Simulation summary

beta-magnesium molybdate (space group C2/m, monoclinic) / G0W0 with the Bethe-Salpeter equation (from r2SCAN) / calculated E_g^opt (G0W0+BSE) 4.21 eV / G0W0-BSE energy of the first direct exciton 4.26 eV / calculated electron–hole binding energy counted in the optical gap E_opt 2.24 eV [measured: band gap 4.97 eV (single crystal, optical absorption edge)]
Br2I4W (space group C2/m, monoclinic) / HSE06+D3 / E_f -0.15 eV atom⁻¹
F3O2Tl2V (space group Cm, monoclinic) / DFT (r2SCAN) / ρ 6.07 g/cm3 / cohesive energy 4.46 eV atom⁻¹
CaMgP2 (space group R-3m) / DFT (r2SCAN) (remark: the magnetic order is undecided) / magnetic moment 0.00 μ_B/atom
Cd2F2O (space group Cc, monoclinic) / rev-vdW-DF2 / V/N 15.0 Å³ per atom
Bi3Th (space group Pm-3m, cubic) / linear response in r2SCAN / electron-phonon interaction constant λ 1.09
Ba5H2O2I4 (space group Cmcm), gap: G0W0, wavelength: 355, thickness: 500 / r2SCAN+rVV10 / calculated Kane energy E_P of the lowest direct interband transition 0.00 eV
BrH2HgN (space group Pmma, orthorhombic) / hybrid DFT (HSE06) / calculated VBM–CBM gap 3.26 eV